According to GGA-PBEsol, rhombohedral Y-Pd-Al compound YPd2Al in R-3m has an E_f of -0.90 eV atom⁻¹. According to GGA-PBEsol, h-MgO ((11-20) plane strained biaxially by +0.75%) has an average volume per atom of 11.2 Å³ per atom. Measurements on unstrained MgO (Fm-3m) find a volume of 9.34 Å³/atom (diffraction). At the r²SCAN level, trigonal calcium magnesium oxide (Ca2MgO3) in P-3m1 shows an electron band mass of 0.69 m_e. At the r²SCAN level, VNb2N3 in Cm shows an avg. NN distance at the V site (6 neighbors) of 2.159 Å. At the HSE level, BeCu2GeTe2Se2 in C2 shows an average volume per atom of 23.0 Å³ per atom. At the r²SCANh level, tetragonal SiTe2 in I-42d shows a theoretical E_gap of 1.83 eV. At the DFT-LDA level, trigonal barium calcium gold antimonide (BaCaAu2Sb2) in P-3m1 (remark: without LO-TO splitting) shows a maximum zone-center phonon frequency (no LO-TO splitting) of 206 cm^-1. According to r²SCAN, tetragonal manganese iron phosphide (MnFe5P) in P4/mmm (remark: doubtful: it relaxed to a cell whose proportions differ from the given one's by over 8%) has a magnetic moment per atom of 2.41 μB/atom. At the PET-MAD-S 1.6 (machine-learned potential) level, LiVF6 in Fm-3m shows an E_f of -3.06 eV atom⁻¹. At the GGA-PBEsol level, monoclinic strontium selenide (SrSe2) in C2/c shows an average volume per atom of 28.0 Å³ per atom. At the r²SCAN level, tetragonal RbBaAgVSe4 in I-4 shows a theoretical density of 4.816 g/cm3, a mean NN distance of 2.637 Å, a lattice parameter a of 7.788 Å, a cell parameter along the c axis of 7.931 Å and an avg. NN distance at the Rb site (4 neighbors) of 3.270 Å. According to PET-OMAD-S (machine-learned potential), cubic Y-Al compound Y3Al in Pm-3m has an E_f of -0.20 eV atom⁻¹. At the GGA-PBEsol level, trigonal Ru-Cu-Al compound RuCu2Al3 in P-3m1 shows a density of states N(E) averaged over approximately E_F ± 0.2 eV of 0.308 states/eV per atom, a modulus of rigidity (Hill average) of 65.90 GPa, a polycrystalline Young's modulus (Hill) of 173.8 GPa, an elastic constant C11 of 290.2 GPa, an elastic constant C12 of 114.7 GPa and an elastic constant C13 of 83.09 GPa. According to r²SCAN, orthorhombic cesium calcium tantalum oxide (CsCa2TaO5) in Immm (in the unit cell of RbCa2TaO5) has a mean NN distance of 2.171 Å and an avg. NN distance at the Cs site (10 neighbors) of 3.028 Å. According to GGA-PBEsol, orthorhombic lithium cobalt nickel germanide (Li3Co4Ni2Ge3) in Imm2 has a K_0 of 167 GPa. According to GGA-PBEsol, rhombohedral scandium indium gallium nitride (Sc2In2GaN5) in R-3m (remark: doubtful) has a mean phonon thermal conductivity κ_ph at a temperature of 300 K of 6.035 W/(m K), an in-plane (⊥ c) lattice thermal conductivity at 300 K of 6.952 W/(m K), a c-axis lattice thermal conductivity at 300 K of 4.201 W/(m K) and an average lattice thermal conductivity of the isotopically pure crystal at 300 K of 6.052 W/(m K). At the HSE level, ZnGa2SiAs3P in Cm shows a theoretical E_gap of 1.82 eV. At the DFT-LDA level, tetragonal silver aluminum silicide (AgAl4Si) in I41/amd (remark: doubtful: it includes the strain energy of another functional's geometry) shows an E_f of 0.01 eV atom⁻¹. At the PET-OMat-S (machine-learned potential) level, Cu4Si in I-42m shows a min. optical phonon freq. at Γ (imag. as negative) of 58.15 cm^-1. At the SOGGA level, orthorhombic Ge7C in Amm2 shows an E_f of 0.32 eV atom⁻¹. At the GGA-PBEsol level, ZnBi2TiO6 in R3 shows a modulus of rigidity (Hill average) of 28.74 GPa, a polycrystalline Young's modulus (Hill) of 78.86 GPa, an elastic constant C11 of 207.8 GPa, an elastic constant C12 of 127.1 GPa and an elastic constant C13 of 47.61 GPa. At the r²SCAN+rVV10 level, B2 AuZn in Pm-3m shows an E_f of -0.22 eV atom⁻¹. Experimentally, it has a formation enthalpy of -46.1 kJ/mol, or -0.239 eV/atom (298 K). At the HISS level, B-type Sc2O3 (ε_[001] = -0.75%, uniaxial) shows a theoretical minimum direct band gap of 6.395 eV. In the lab, unstrained Sc2O3 (Ia-3) shows a band gap of 6.0 eV (approximate). According to GGA-PBEsol, rhombohedral HgGa4P4Se in R3m (remark: doubtful) has an average ε_∞ of 11.37 and a polarization-averaged long-wavelength refractive index of 3.372. At the HSE level, TiNb2B6 in R-3m shows an average volume per atom of 8.9 Å³ per atom. At the GGA-PBEsol level, rhombohedral B2NP in R3m ((10-10) plane strained biaxially by +1.5%) shows a min. optical phonon freq. at Γ (imag. as negative) of 292.8 cm^-1. At the revPBE0 level, orthorhombic beryllium mercury manganese telluride (BeHgMnTe3) in Imm2 (remark: not the ground state) shows an average volume per atom of 30.3 Å³ per atom. According to HSE, tetragonal Sr2MnTeO6 in I4/m (remark: not the ground state; doubtful) has a reciprocal of the direction-averaged inverse hole effective mass of 0.780 m_e. At the GGA-PBEsol level, rhombohedral CdPb3Se3Te in R3m shows a K_0 of 27 GPa. At the HISS+SOC level, TiVNb6 in P4/mmm (on the lattice of TiVMo6) shows a theoretical E_gap of 0.00 eV. According to GGA-PBEsol, hexagonal TiSiC2 in P63mc has an elastic constant C13 of 128.6 GPa, an elastic constant C33 of 248.1 GPa, an elastic constant C44 of 53.78 GPa, a Voigt-Reuss-Hill Poisson ratio ν_VRH of 0.320, a longitudinal wave speed c_L in a polycrystal of 8.958 km s⁻¹ and a polycrystalline shear wave velocity of 4.608 km s⁻¹. According to GGA-PBEsol, orthorhombic cadmium zinc sulfide (CdZn3S4) in Amm2 ((001) plane strained biaxially by -0.8%) has a strain energy of 0.655 meV atom⁻¹ and an avg. in-plane stress (+ = tension) of -0.643 GPa.